DFT results

* BAl4As4Sb (I-4m2): HSE06 hybrid DFT calculated E<sub>g</sub> (direct) 1.065 eV
* Mg<sub>3</sub>BAsO<sub>3</sub> (P6<sub>3</sub>/mmc): HSE06 hybrid DFT calculated E<sub>g</sub> (direct) 1.505 eV
* In<sub>3</sub>AsS<sub>2</sub>Se<sub>4</sub> (Cm): HSE06+D3(BJ) calculated E<sub>g</sub> (direct) 1.221 eV, directional harmonic mean hole mass ⟨1/m<sub>h</sub>*⟩⁻¹ 0.494 m_0
* HgZnTe2 (P-4m2): SOGGA11-X calculated E<sub>g</sub> (direct) 2.501 eV
* R-diniobium pentoxide (C2/m), +1.8% [010]/[001] shear strain: HSE06 hybrid DFT calculated E<sub>g</sub> (direct) 4.426 eV [experimental value: unstrained Nb2O5 (orthorhombic, Pbam): band gap 3.5 eV]
* distrontium stannate (Cmce): SCAN+rVV10 calculated E<sub>g</sub> (direct) 3.692 eV [experimental value: optical gap 4.6 eV (roughly, at an unstated temperature, by optical absorption)]
* tin(IV) oxide (C2/m): GGA-PBEsol calculated E<sub>g</sub> (direct) 1.740 eV [experimental value: SnO2 (rutile, P42/mnm): band gap 3.8 eV (powder, UV-vis-NIR diffuse reflectance)]
* SrZn2O3 (Immm), -4.5% biaxial strain in the (001) plane: RS-DDH calculated E<sub>g</sub> (direct) 4.095 eV
* Tl<sub>2</sub>NaIrF<sub>6</sub> (Fm-3m), cell parameters taken from K<sub>2</sub>NaIrF<sub>6</sub>: DD-r2SCANH calculated E<sub>g</sub> (direct) 5.585 eV
* BeZn<sub>3</sub>Se<sub>2</sub>Te<sub>2</sub> (Pmm2): HSE06 hybrid DFT calculated E<sub>g</sub> (direct) 2.268 eV
* trizinc dinitride (P-3m1): HSE06 hybrid DFT (remark: doubtful) calculated E<sub>g</sub> (direct) 0.717 eV [experimental value: Zn3N2 (cubic anti-bixbyite, Ia-3): optical gap 1.31 eV (film, optical transmittance and reflectance)]
* CdZn<sub>2</sub>Se<sub>3</sub> (Imm2): HSE06 hybrid DFT calculated E<sub>g</sub> (direct) 1.978 eV